Computed values

Hf$_{3}$C$_{2}$N in P-3m1, trigonal by HSE06 hybrid DFT → volume 12.2 Å³ per atom
Ti3STe5 in P3m1 by DFT-LDA → volume 24.0 Å³ per atom
BaSr$_{3}$Bi$_{2}$O in Immm, orthorhombic by HSE06 hybrid DFT → volume 33.3 Å³ per atom
L12 VRh$_{3}$, under uniaxial strain of -2.4% in the [001] direction by DFT (PBEsol) → volume 13.1 Å³ per atom [lab value: unstrained VRh3 (Pm-3m): volume = 13.66 Å³/atom (diffraction)]